Al2GeSnSr3 in Imm2, #44 was studied in SevenNet-l3i5 (machine-learned potential) (remark: without LO-TO splitting), where its highest optical phonon frequency at Γ equals 325 cm-1.
Within vdW-DF2, SrZn5 in P6/mmm, #191 (remark: without LO-TO splitting) is found to have a highest optical phonon frequency at Γ of 168 cm-1.
NaPPtS4 in I4/mcm, #140 (at a pressure of 0.5 GPa) was studied in DFT-PBEsol (remark: without LO-TO splitting), where its highest optical phonon frequency at Γ equals 572 cm-1.
FIRb in I4/mmm, #139 (keeping the CsIF lattice) was studied in PET-MAD-S 1.6 (machine-learned potential) (remark: without LO-TO splitting), where its highest optical phonon frequency at Γ equals 262 cm-1.
gurimite (barium orthovanadate) (-1% (0001) biaxial strain) was studied in DFT-PBEsol (remark: without LO-TO splitting), where its highest optical phonon frequency at Γ equals 860 cm-1.
Within N12, NaNbF6 in Fm-3m (on the lattice of InNbF6) (remark: without LO-TO splitting) is found to have a highest optical phonon frequency at Γ of 636 cm-1.
ZrMo2O8 (zirconium molybdate) in C2/m, #12 was studied in PET-OMat-S+D3(BJ) (machine-learned potential) (remark: without LO-TO splitting), where its highest optical phonon frequency at Γ equals 945 cm-1.
Cu3O in P-31m, #162 (at a pressure of 3 GPa) was studied in DFT-PBEsol (remark: without LO-TO splitting), where its highest optical phonon frequency at Γ equals 443 cm-1.
CaMn2NSi2 in I4/mmm, #139 was studied in DFT-r2SCAN (remark: not the ground state; without LO-TO splitting), where its highest optical phonon frequency at Γ equals 982 cm-1.
Within rVV10, Fe2I6Pb in C2/m, #12 (remark: without LO-TO splitting) is found to have a highest optical phonon frequency at Γ of 151 cm-1.
Within PET-OMat-S (machine-learned potential), Mn8SeTe7 in P3m1 (on the lattice of Zn8SeTe7) (remark: without LO-TO splitting) is found to have a highest optical phonon frequency at Γ of 227 cm-1.
Within MACE-MPA-0 (machine-learned potential), Ga5Al2SbAs6 in R3m (+3% uniaxial strain along [11-20]) (remark: without LO-TO splitting) is found to have a highest optical phonon frequency at Γ of 329 cm-1.
Within DFT-HSE06, Pt3Ta2 in I4/mmm, #139 (remark: without LO-TO splitting) is found to have a highest optical phonon frequency at Γ of 187 cm-1.
Within DFT (LDA), AgGeSb in P63mc (remark: without LO-TO splitting) is found to have a highest optical phonon frequency at Γ of 152 cm-1.
Within PET-OMAD-S (machine-learned potential), AuTe2Y in R-3m, #166 (remark: without LO-TO splitting) is found to have a highest optical phonon frequency at Γ of 216 cm-1.
Within vdW-DF-C09, MgAs2O6 in P-31m (remark: without LO-TO splitting) is found to have a highest optical phonon frequency at Γ of 698 cm-1.
Within PET-OMat-S (machine-learned potential), Al7Ni in Fm-3m, #225 (remark: without LO-TO splitting) is found to have a highest optical phonon frequency at Γ of 383 cm-1.
Ga2N4ScY in P4/mmm, #123 (keeping the YScIn2N4 lattice) was studied in DFT-r2SCAN (remark: without LO-TO splitting), where its highest optical phonon frequency at Γ equals 519 cm-1.
NiTe2 (nickel ditelluride) in Pnnm, #58 was studied in optB88-vdW (remark: without LO-TO splitting), where its highest optical phonon frequency at Γ equals 187 cm-1.
Within DFT-PBEsol, ordered Mg0.5Hg0.5O in R-3m, #166 (remark: without LO-TO splitting) is found to have a highest optical phonon frequency at Γ of 669 cm-1.
CdGaNaTe3 in Cm, #8 was studied in DFT-r2SCAN (remark: without LO-TO splitting), where its highest optical phonon frequency at Γ equals 219 cm-1.
BiGaInP in Cc, #9 was studied in DFT-r2SCAN (remark: without LO-TO splitting), where its highest optical phonon frequency at Γ equals 338 cm-1.
K2NiF4-type dicalcium silicate (-1% (100) biaxial strain) was studied in BEEF-vdW (remark: without LO-TO splitting), where its highest optical phonon frequency at Γ equals 716 cm-1.
Within DFT-r2SCAN, Ba4GeMn4Sn3 in I4mm, #107 (remark: not the ground state; without LO-TO splitting) is found to have a highest optical phonon frequency at Γ of 174 cm-1.
CdCu2SeSnTe3 in Cm, #8 was studied in DFT-r2SCAN (remark: without LO-TO splitting), where its highest optical phonon frequency at Γ equals 203 cm-1.
F8HfTh in I-4m2, #119 was studied in DFT-HSE06 (remark: without LO-TO splitting), where its highest optical phonon frequency at Γ equals 567 cm-1.
Within DFT (LDA), half-Heusler GePdTi (remark: without LO-TO splitting) is found to have a highest optical phonon frequency at Γ of 260 cm-1.
AsIn4NP2 in Pm, #6 was studied in PET-MAD-S 1.6 (machine-learned potential) (remark: without LO-TO splitting), where its highest optical phonon frequency at Γ equals 478 cm-1.
Within DFT-PBEsol, CuHfPdPt in I-4m2, #119 (remark: without LO-TO splitting) is found to have a highest optical phonon frequency at Γ of 187 cm-1.
ordered Sn0.5Si0.5O2 in P2/c, #13 was studied in rigid-ion Morse (force field) (remark: without LO-TO splitting), where its highest optical phonon frequency at Γ equals 910 cm-1.
Within PET-OMAD-S (machine-learned potential), Al6AsP2Sb3 in P3m1, #156 (+1.5% (11-20) biaxial strain) (remark: without LO-TO splitting) is found to have a highest optical phonon frequency at Γ of 403 cm-1.
Within DFT-HSE06, trigonal barium disilicide in P-3m1, #164 (remark: without LO-TO splitting) is found to have a highest optical phonon frequency at Γ of 412 cm-1. In experiments on BaSi2 (orthorhombic, Pnma), the highest zone-centre phonon is 486 cm⁻¹ (film, Raman microscopy).